selenium(IV) oxide (Pmc21) | TASK | median energy of the optical transitions: 8.248 eV
LaNb2Al4 (I4/mmm) | PBEsol | volume: 18.9 Å³/atom
titanium tritelluride (P4/mmm) | PBEsol | lattice constant a: 4.259 Å | lattice constant c: 6.053 Å | density: 6.514 g/cm³ | mean distance to the nearest neighbour: 3.011 Å | shortest distance from Te to its first shell of neighbours: 3.011 Å | longest distance from Te to its first shell of neighbours: 3.026 Å
Al5IrFe4 (P4/mmm), under biaxial strain of -1.6% in the (001) plane | PBEsol | density of states within about 0.2 eV of the Fermi level: 0.899 states/eV per atom | spin polarisation near the Fermi level: -67.31 % | largest spin moment on one atom: 0.752 μB | energy relative to the unstrained cell: 6.307 meV/atom | mean in-plane stress, positive in tension: -5.456 GPa
NdKSe2 (R-3m) | PBEsol (remark: not the ground state) | density: 4.755 g/cm³ | mean distance to the nearest neighbour: 3.019 Å | lattice constant a: 4.283 Å | lattice constant c: 22.51 Å | mean distance from the K site to its 6 nearest neighbours: 3.302 Å; vs lab value: a = 4.313 Å (single crystal, 300 K, single-crystal X-ray diffraction)
BiGa2Sr2 (Cmmm) | PBEsol | volume: 28.4 Å³/atom
Cu6Co3TiZr2 (Cmmm) | EAM (force field) (remark: doubtful: it relaxed to a cell whose proportions differ from the given one's by over 8%) | bulk modulus: 125 GPa
Cu2LuLaO4 (P-3m1) | r2SCAN | mean electron effective mass: 0.79 m_e
hexagonal dilithium peroxide (P63/mmc), under biaxial strain of -4.5% in the (10-10) plane | HSE06 | volume: 7.5 Å³/atom; vs lab value: unstrained LiO (P63/mmc): volume = 8.37 Å³/atom (diffraction)
AlNi2Ga (Fm-3m) | PBEsol | density of states within about 0.2 eV of the Fermi level: 0.424 states/eV per atom | mean Fermi velocity: 7.167 10⁵ m/s | shear modulus (Hill average): 61.84 GPa | Young's modulus (Hill average): 166.0 GPa | elastic constant C11: 206.8 GPa | elastic constant C12: 159.7 GPa
C10H12Br2CuN4O2 (P-1), pressurized to 1 GPa | Hartree-Fock | largest spin moment on one atom: 0.892 μB
AlPd6Co (P4/mmm) | r2SCAN (remark: not the ground state) | volume: 14.4 Å³/atom
molybdenum mononitride (P63/mmc), +2.4% strain applied along the [1-100] axis | r²SCAN+SOC | volume: 10.1 Å³/atom; vs lab value: unstrained MoN (P63mc): volume = 10.01 Å³/atom (diffraction)
boron monosulfide (P63mc) | rev-vdW-DF2 (remark: doubtful) | mean Fermi velocity: 6.910 10⁵ m/s
CO2 (P42/mnm) | HSE06+D3 | computed band gap: 8.32 eV
MoCrIr6 (P4/mmm), -4.5% uniaxial strain along [100] | r2SCAN | density of states within about 0.2 eV of the Fermi level: 0.607 states/eV per atom | spin polarisation near the Fermi level: 45.79 % | largest spin moment on one atom: 2.747 μB
AlGa2P3 (P3m1) | PBEsol | hole mass (harmonic mean over directions): 0.258 m_e
rocksalt germanium(II) sulfide | PBEsol | volume: 18.9 Å³/atom; vs lab value: GeS (Pnma): volume = 20.54 Å³/atom (diffraction)
PdAuAl2 (C2/m) | HSE06 (remark: doubtful: it includes the strain energy of another functional's geometry) | energy relative to the P-3m1 structure: -99.81 meV/atom
CrFBr2 (Immm) | rev-vdW-DF2 | density: 4.458 g/cm³ | mean distance to the nearest neighbour: 2.216 Å | lattice constant a: 3.579 Å | lattice constant b: 3.868 Å | lattice constant c: 12.42 Å | mean distance from the Br site to its 2 nearest neighbours: 2.499 Å
NiCo3Ti2SiGe3 (P1), +2% strain applied along the [100] axis | OFR2 | density of states within about 0.2 eV of the Fermi level: 0.773 states/eV per atom
AuYO2 (P63/mmc), +3% strain applied along the [11-20] axis | SCAN | hole mass (harmonic mean over directions): 0.708 m_e | energy relative to the unstrained cell: 5.985 meV/atom | uniaxial stress, positive in tension: 3.981 GPa
cesium hexafluoroiodate(V) (R-3m) | mBJ | onset of strong absorption (10 per μm): 4.802 eV | reflectance at 589 nm: 4.516 % | refractive index at 589 nm: 1.540 | extinction coefficient at 589 nm: 0.000 | refractive index at 193 nm: 1.179 | extinction coefficient at 193 nm: 0.000
WLaO4 (C2/c) | MACE-MPA-0 (machine-learned potential) | lowest optical phonon at the zone centre (negative if imaginary): 80.68 cm⁻¹